revPBE predicts that BaMnF4 [Cmc21] has a c33 of 66.6 GPa, a c44 of 11.7 GPa and a c66 of 17.1 GPa.

HSE06 hybrid DFT gives HfGeO4 [I41/a] an incompressibility of 238 GPa. Experimentally, it has a bulk modulus of 242 GPa.

HSE06 hybrid DFT predicts that demicheleite-(I) (BiSI) (remark: it relaxed far from the starting structure) has an a-axis length of 8.800 Å, a lattice constant b of 4.173 Å and a c-axis length of 11.039 Å. Experiment gives BiSI (Pnma) a = 8.513, b = 4.176, c = 10.262 Å (powder X-ray diffraction, on the paper's own axes).

DFT-LDA gives rock-salt EuS an incompressibility of 68 GPa. When EuS (Fm-3m) is measured, the bulk modulus is 61.5 GPa (NaCl-type (B1), X-ray diffraction under pressure).